Crystal & Symmetry & System & Method & Remark & Result & experiment \\
\hline
In2GaAlS6 & R3 & - & MACE-MPA-0 (machine-learned potential) & - & frequency of the lowest Γ-point optical mode (negative values denote imaginary frequencies) 67.87 1/cm & - \\
tetragonal Al2HfO6Pb & P4/mmm, tetragonal & under 6 GPa & PET-OMAD-S (machine-learned potential) & - & frequency of the lowest Γ-point optical mode (negative values denote imaginary frequencies) -216.1 1/cm & - \\
S2Zr & - & 2D form, in-plane ε_xx = ε_yy = -0.75% & GFN1-xTB (tight binding) & - & frequency of the lowest Γ-point optical mode (negative values denote imaginary frequencies) 170.2 1/cm & - \\
trigonal Al2GaN3 & P-3m1, trigonal & biaxially strained by +3.6% in the (10-10) plane, cell otherwise fixed & PBEsol & - & frequency of the lowest Γ-point optical mode (negative values denote imaginary frequencies) 122.0 1/cm; ε_∞ (isotropic average) 6.359; static refractive index n(0) averaged over directions 2.522 & Al2GaN3 (alloy, P63mc): refractive index = 2.174 (film, in the basal plane, prism coupling at 632.8 nm) \\
cubic N4Si3 & Fd-3m, cubic & in the Ge3N4 lattice & PBE & - & frequency of the lowest Γ-point optical mode (negative values denote imaginary frequencies) 221.2 1/cm; ε_∞ (isotropic average) 6.276; static refractive index n(0) averaged over directions 2.505; birefringence (n_e − n_o) 0.000 & unstrained N4Si3 (amorphous): electronic permittivity = 4.2; unstrained N4Si3 (α, P31c): refractive index = 2.1 (single crystal) \\
hexagonal C2TiV & P-6m2, hexagonal & - & PET-OMat-S (machine-learned potential) & - & frequency of the lowest Γ-point optical mode (negative values denote imaginary frequencies) 297.6 1/cm & - \\
InNbC2 & P63mc & - & RPBE & - & frequency of the lowest Γ-point optical mode (negative values denote imaginary frequencies) 57.32 1/cm & - \\
perovskite BaZrS3 & Pnma & +3% biaxial strain in the (100) plane & PBEsol & - & frequency of the lowest Γ-point optical mode (negative values denote imaginary frequencies) 43.14 1/cm & - \\
orthorhombic Li2O3Si & Cmc21, orthorhombic & - & LDA & - & frequency of the lowest Γ-point optical mode (negative values denote imaginary frequencies) 206.9 1/cm; ε_∞ (isotropic average) 2.742; static refractive index n(0) averaged over directions 1.656 & refractive index = 1.591 (at 589 nm, middle principal value) \\
cubic AgAuCa2 & Fm-3m, cubic & - & PBE & - & frequency of the lowest Γ-point optical mode (negative values denote imaginary frequencies) 48.39 1/cm & - \\
orthorhombic GeO4Ti & Cmmm, orthorhombic & in the ZrGeO4 lattice & PBEsol & - & frequency of the lowest Γ-point optical mode (negative values denote imaginary frequencies) -169.3 1/cm & - \\
tetragonal LaMn2NaO6 & P4/mmm, tetragonal & - & MACE-MPA-0 (machine-learned potential) & not the ground state & frequency of the lowest Γ-point optical mode (negative values denote imaginary frequencies) 63.14 1/cm & - \\
GeSi3 & P3m1 & +2% biaxial strain in the (10-10) plane & r2SCAN & - & frequency of the lowest Γ-point optical mode (negative values denote imaginary frequencies) 98.07 1/cm & - \\
monoclinic ordered W0.75Mo0.25Ge0.5Si1.5 & C2/m, monoclinic & - & PET-OMat-S (machine-learned potential) & - & frequency of the lowest Γ-point optical mode (negative values denote imaginary frequencies) 99.45 1/cm & - \\
cubic FePd2Rh & Fm-3m, cubic & - & MACE-MPA-0 (machine-learned potential) & - & frequency of the lowest Γ-point optical mode (negative values denote imaginary frequencies) 119.5 1/cm & - \\
orthorhombic InS4Sb & Cmmm, orthorhombic & - & PBE & - & frequency of the lowest Γ-point optical mode (negative values denote imaginary frequencies) -92.69 1/cm & - \\